Calculated properties

ZrHfSrBaO6 [Pmmm, No. 47] | GGA-PBEsol | atomic volume 14.2 Å³ per atom
WC-type vanadium(III) nitride, +3% axial strain in the [1-100] direction | GFN1-xTB (tight binding) | atomic volume 8.0 Å³ per atom; vs expt.: unstrained VN (Fm-3m): volume = 8.79 Å³/atom (diffraction)
Ag2Te [Cmce] | SevenNet-0 (machine-learned potential) | atomic volume 24.5 Å³ per atom; vs expt.: Ag2Te (P21/c): volume = 22.56 Å³/atom (297 K, diffraction)
Sn8AuSb [C222, No. 21], at 4 GPa | GGA-PBE | atomic volume 26.3 Å³ per atom
CuTi [P63/mmc, No. 194] | SevenNet-l3i5 (machine-learned potential) | atomic volume 14.9 Å³ per atom; vs expt.: CuTi (P4/mmm): volume = 14.08 Å³/atom (diffraction)
delafossite copper aluminum dioxide [R-3m, No. 166] | PBEsol+U+D3 | atomic volume 9.9 Å³ per atom; vs expt.: volume = 10.04 Å³/atom (diffraction)
FeVN2Cl2 [P-6m2], +2% uniaxial strain along [1-100] | rev-vdW-DF2 | atomic volume 15.4 Å³ per atom
Pt2Ir2GeSi3 [Pm, No. 6] | GGA-PBEsol | atomic volume 14.8 Å³ per atom
BaCaHf2O6 [I-42m] | GGA-PBEsol | atomic volume 13.5 Å³ per atom
Mg2CaSb2 [P-3m1, No. 164] | GGA-PBE | atomic volume 28.9 Å³ per atom; vs expt.: volume = 28.51 Å³/atom (diffraction)
Ge5Si7 [Cm, No. 8], (001) biaxial strain, ε = +0.5% | Tersoff (force field) | atomic volume 21.2 Å³ per atom
BiHg2Cl [R3m, No. 160] | GGA-PBE | atomic volume 38.2 Å³ per atom
AgAsSe2 [R-3m, No. 166] | r2SCAN+D3(BJ) | atomic volume 21.0 Å³ per atom; vs expt.: volume = 22.54 Å³/atom (diffraction)
NaPF6 (sodium hexafluorophosphate) [Fm-3m, No. 225] | MACE-MPA-0 (machine-learned potential) | atomic volume 15.5 Å³ per atom; vs expt.: volume = 13.79 Å³/atom (diffraction)
HfNbN2 [P3m1] | LDA | atomic volume 13.4 Å³ per atom
TiO2 [Fd-3m], -2.4% uniaxial strain along [001] | GGA-PBE | atomic volume 24.6 Å³ per atom; vs expt.: unstrained TiO2 (P42/mnm): volume = 10.41 Å³/atom (diffraction)
ScTaO4 (scandium orthotantalate) [P21/c, No. 14] | r²SCAN | atomic volume 11.9 Å³ per atom
MgPbSSe [R3m, No. 160] | SevenNet-l3i5 (machine-learned potential) | atomic volume 24.1 Å³ per atom
MoW2NbS8 [Pmm2, No. 25], (010) biaxial strain, ε = +1% | r2SCAN+D3(BJ) | atomic volume 18.5 Å³ per atom
Al2NP [P3m1, No. 156], -2.4% axial strain in the [1-100] direction | PET-OMAD-S (machine-learned potential) | atomic volume 14.8 Å³ per atom
ordered Hf0.5Ti0.5Si [Cmmm, No. 65] | GGA-PBE | atomic volume 16.1 Å³ per atom
HfWTi3C5 [R3m] | PET-OMat-S (machine-learned potential) | atomic volume 10.7 Å³ per atom
GeZr2SiO8 [Cmm2, No. 35], 60% unlike-species pairs, Cmm2 ordering | r²SCAN | atomic volume 10.6 Å³ per atom
rhombohedral dibismuth triselenide [R-3m, No. 166], (0001) biaxial strain, ε = +0.8% | PBEsol+D3(BJ) | atomic volume 26.8 Å³ per atom; vs expt.: unstrained Bi2Se3 (R-3m): volume = 28.38 Å³/atom (diffraction)